Computed values

Formula  Space group  Case  Method  Volume [Å³/atom]  experiment
β-NaS  P63/mmc  -3% biaxial strain in the (11-20) plane  PET-MAD-S 1.6 (machine-learned potential)  21  unstrained NaS (R-3m): volume = 26.23 Å³/atom (diffraction)